r²SCAN0 gives anatase (titania) an average volume per atom of 11.2 Å³/atom. In the lab, TiO2 (I41/amd) shows a volume of 11.17 Å³/atom (diffraction).